Calculated properties

Ag2Cu2O3 (I41/amd) by r2SCAN meta-GGA → mean atomic volume 13.2 Å^3/atom; vs measured: volume 13.22 Å³/atom (diffraction)
Nd5Te6 (C2/m) by r2SCAN meta-GGA → mass density 6.51 g cm⁻³, energy relative to competing phases -38 meV/atom, DOS(EF) 0.46 per eV per atom